Simulation summary

We ran rev-vdW-DF2 on AlB2N3 (Fmm2) and found that its lattice constant a is 2.681 Å, its lattice constant b is 6.792 Å, its lattice constant c is 14.36 Å, its density is 2.303 g/cm³ and its mean distance to the nearest neighbour is 1.498 Å.
When CsZnNiF6 (Imma) is calculated with PBE+U, the lattice constant a is 7.339 Å, the lattice constant b is 7.472 Å and the lattice constant c is 10.43 Å.
When Ni2CrGaO5 (P6_3/mmc) is calculated with PBE+U, the lattice constant a is 3.235 Å and the lattice constant c is 22.02 Å.
We ran r²SCAN on Ta2Al3C4 (P6_3/mmc) and found that its lattice constant a is 3.282 Å, its lattice constant c is 21.50 Å, its density is 8.130 g/cm³, its mean distance to the nearest neighbour is 2.051 Å, its shortest distance from Ta to its first shell of neighbours is 2.206 Å and its longest distance from Ta to its first shell of neighbours is 2.445 Å.
When CuIn (P3m1) is calculated with GGA-PBE, the lattice constant a is 3.174 Å, the lattice constant c is 8.749 Å, the density is 7.759 g/cm³, the mean distance to the nearest neighbour is 2.642 Å and the shortest distance from Cu to another atom is 2.497 Å.
When Ba2TiSnO6 (P4mm) is calculated with GGA-PBE, the lattice constant a is 5.773 Å, the lattice constant c is 4.198 Å, the density is 6.377 g/cm³, the mean distance to the nearest neighbour is 2.156 Å, the shortest distance from Ti to its first shell of neighbours is 1.814 Å and the longest distance from Ti to its first shell of neighbours is 1.998 Å.
When GeBi2Se2Te2 (Imm2) (at 2 gigapascals) is calculated with r²SCAN, the lattice constant a is 5.835 Å, the lattice constant b is 6.074 Å, the lattice constant c is 11.94 Å, the density is 7.090 g/cm³, the mean distance to the nearest neighbour is 2.747 Å and the mean distance from the Bi site to its 6 nearest neighbours is 3.017 Å.
When Cs4CaMn3F12 (R-3m) is calculated with PBE+U, the lattice constant a is 6.443 Å and the lattice constant c is 31.65 Å.
We ran GGA-PBE on Li4Sr (P6_3/mmc) (uniaxial [0001] strain of -1.2%) and found that its lattice constant a is 10.60 Å, its lattice constant c is 8.409 Å, its density is 1.404 g/cm³, its mean distance to the nearest neighbour is 3.035 Å, its shortest distance from Sr to its first shell of neighbours is 3.683 Å and its longest distance from Sr to its first shell of neighbours is 4.365 Å.
When MnP-type NiSi (at 4 gigapascals) is calculated with GGA-PBEsol, the lattice constant a is 5.096 Å, the lattice constant b is 3.313 Å, the lattice constant c is 5.484 Å, the density is 6.226 g/cm³, the mean distance to the nearest neighbour is 2.254 Å and the shortest distance from Ni to its first shell of neighbours is 2.254 Å. In experiments on NiSi (B31 (MnP type), Pnma) at ambient pressure, the density is 5.86 g/cm³. In experiments on NiSi (Pnma), a = 5.18, b = 3.34, c = 5.62 Å (diffraction, on the paper's own axes).
We ran GGA-PBE on NaAuF4 (I4/mcm) and found that its lattice constant a is 5.808 Å, its lattice constant c is 10.69 Å, its density is 5.450 g/cm³, its mean distance to the nearest neighbour is 2.056 Å, its shortest distance from Na to its first shell of neighbours is 2.514 Å and its longest distance from Na to its first shell of neighbours is 2.514 Å. Measurements on it find a = 5.64, c = 10.49 Å (powder diffraction) and a density of 5.88 g/cm³ (KBrF4 type, powder, X-ray density).
We ran GGA-PBE on Co4SnP8 (I4_1/a) and found that its lattice constant a is 12.47 Å and its lattice constant c is 5.136 Å.
When rhombohedral AlF3 (at 4 gigapascals) is calculated with GGA-PBE, the lattice constant a is 4.815 Å, the lattice constant c is 12.57 Å, the density is 3.313 g/cm³, the mean distance to the nearest neighbour is 1.812 Å, the shortest distance from Al to its first shell of neighbours is 1.812 Å and the longest distance from Al to its first shell of neighbours is 1.812 Å. Measurements on AlF3 (R-3c) at ambient pressure find a = 4.931, c = 12.446 Å (diffraction) and a density of 3.07 g/cm³ (288 to 298 K).
When FeNbAs2Cl2 (P-6m2) (ferromagnetic) is calculated with PBE+D3(BJ), the lattice constant a is 3.089 Å, the lattice constant c is 12.99 Å, the density is 5.716 g/cm³ and the mean distance to the nearest neighbour is 2.462 Å.
When TiHfCN (P4/mmm) (-2% equibiaxial strain in (001)) is calculated with GGA-PBEsol, the lattice constant a is 3.045 Å, the lattice constant c is 4.490 Å, the density is 10.07 g/cm³, the mean distance to the nearest neighbour is 2.153 Å, the shortest distance from C to its first shell of neighbours is 2.153 Å and the longest distance from C to its first shell of neighbours is 2.245 Å.
When Cr2O3 (R-3c) is calculated with GGA-PBEsol, the lattice constant a is 4.854 Å, the lattice constant c is 13.69 Å, the density is 5.420 g/cm³ and the mean distance to the nearest neighbour is 1.940 Å. In experiments on it, a = 4.961, c = 13.599 Å and the density is 5.21 g/cm³ (specific gravity).
We ran GGA-PBEsol on Sn2GePb (P3m1) (uniaxial [0001] strain of -3%) and found that its lattice constant a is 4.536 Å, its lattice constant c is 7.277 Å, its density is 6.623 g/cm³, its mean distance to the nearest neighbour is 2.731 Å, its shortest distance from Pb to its first shell of neighbours is 2.702 Å and its longest distance from Pb to its first shell of neighbours is 2.822 Å.
When Ti2Nb5 (C2/m) is calculated with GGA-PBE, the lattice constant a is 19.01 Å, the lattice constant b is 4.631 Å, the lattice constant c is 2.856 Å, the density is 7.438 g/cm³, the mean distance to the nearest neighbour is 2.817 Å and the β of the conventional cell is 95.75 °.
We ran PBE+U on Eu6Ag6As17 (I-43m) and found that its lattice constant a is 11.27 Å.
We ran GGA-PBE on alpha-quartz SiO2 (-1% equibiaxial strain in (0001)) and found that its lattice constant a is 4.979 Å, its lattice constant c is 5.528 Å, its density is 2.522 g/cm³, its mean distance to the nearest neighbour is 1.625 Å, its shortest distance from O to its first shell of neighbours is 1.625 Å and its longest distance from O to its first shell of neighbours is 1.628 Å. When unstrained SiO2 (alpha quartz, P3121) is measured, a = 4.913, c = 5.405 Å (298 K, X-ray powder diffraction). When unstrained SiO2 (β-quartz (low-temperature form, trigonal), P3121) is measured, the density is 2.65 g/cm³ (293 K).
When hexagonal close-packed Os is calculated with GGA-PBEsol, the lattice constant a is 2.729 Å, the lattice constant c is 4.311 Å, the density is 22.72 g/cm³, the mean distance to the nearest neighbour is 2.670 Å, the shortest distance from Os to its first shell of neighbours is 2.670 Å and the longest distance from Os to its first shell of neighbours is 2.729 Å. Experiment gives Os (P63/mmc) a = 2.734, c = 4.32 Å (hcp) and a density of 22.59 g/cm³ (at STP).
We ran GGA-PBE on Si6C5Ge (Cm) (at 12 GPa) and found that its lattice constant a is 16.68 Å, its lattice constant b is 3.088 Å, its lattice constant c is 5.556 Å, its density is 3.700 g/cm³, its mean distance to the nearest neighbour is 1.900 Å and its shortest distance from Ge to its first shell of neighbours is 2.191 Å.
When Eu3ZrBi3Sb2 (P6_3/mcm) is calculated with PBE+U, the lattice constant a is 9.850 Å and the lattice constant c is 6.545 Å.
When Bi3TeSe2 (P-3m1) (-1.5% equibiaxial strain in (0001)) is calculated with PBE+D3(BJ), the lattice constant a is 4.229 Å, the lattice constant c is 23.27 Å, the density is 8.410 g/cm³, the mean distance to the nearest neighbour is 2.958 Å, the shortest distance from Bi to its first shell of neighbours is 2.872 Å and the longest distance from Bi to its first shell of neighbours is 3.382 Å. As measured, unstrained Bi3TeSe2 (telluronevskite, P-3m1) has a = 4.264, c = 23.25 Å.
We ran GGA-PBEsol on AgBSi (P6_3/mmc) and found that its lattice constant a is 3.430 Å, its lattice constant c is 8.097 Å, its density is 5.907 g/cm³ and its mean distance to the nearest neighbour is 2.264 Å.
We ran rev-vdW-DF2 on C (R-3m) (-1.2% biaxial strain in the (0001) plane) and found that its lattice constant a is 2.436 Å, its lattice constant c is 20.48 Å, its density is 2.274 g/cm³, its mean distance to the nearest neighbour is 1.406 Å, its shortest distance from C to its first shell of neighbours is 1.406 Å and its longest distance from C to its first shell of neighbours is 1.406 Å. As measured, unstrained C (hexagonal diamond, P63/mmc) has a density of 3.51 g/cm³ (theoretical density).
We ran GGA-PBE on InGaSeTe (Fmmm) (+1.2% uniaxial strain along [100]) and found that its lattice constant a is 6.720 Å, its lattice constant c is 11.94 Å, its density is 5.530 g/cm³, its mean distance to the nearest neighbour is 2.747 Å, its shortest distance from Ga to its first shell of neighbours is 2.472 Å and its longest distance from Ga to its first shell of neighbours is 2.683 Å.
When PtNi3GeSi3 (Pm) is calculated with r²SCAN, the lattice constant a is 5.271 Å, the lattice constant b is 3.436 Å, the lattice constant c is 5.776 Å, the density is 8.382 g/cm³, the mean distance to the nearest neighbour is 2.306 Å and the β of the conventional cell is 90.49 °.
We ran GGA-PBE on Co7Si4 (P-6m2) (no spin) and found that its lattice constant a is 3.831 Å, its lattice constant c is 9.777 Å, its density is 7.012 g/cm³ and its mean distance to the nearest neighbour is 2.290 Å.
We ran GGA-PBEsol on Sc2O3 (R-3c) and found that its lattice constant a is 5.322 Å, its lattice constant c is 14.15 Å, its density is 3.957 g/cm³, its mean distance to the nearest neighbour is 2.060 Å, its shortest distance from Sc to its first shell of neighbours is 2.060 Å and its longest distance from Sc to its first shell of neighbours is 2.187 Å. As measured, Sc2O3 (body-centred cubic, Ia-3) has a density of 3.864 g/cm³.
When ordered GaP0.25As0.5Sb0.25 (Amm2) is calculated with GGA-PBEsol, the lattice constant a is 4.047 Å, the lattice constant b is 8.110 Å, the lattice constant c is 11.45 Å, the density is 5.139 g/cm³ and the mean distance to the nearest neighbour is 2.430 Å.
When HfNb2Mo3N6 (P3m1) (uniaxial [1-100] strain of +1.5%) is calculated with r²SCAN, the lattice constant a is 2.940 Å, the lattice constant c is 17.23 Å, the density is 9.580 g/cm³, the mean distance to the nearest neighbour is 2.205 Å, the shortest distance from Mo to its first shell of neighbours is 2.189 Å and the longest distance from Mo to its first shell of neighbours is 2.211 Å.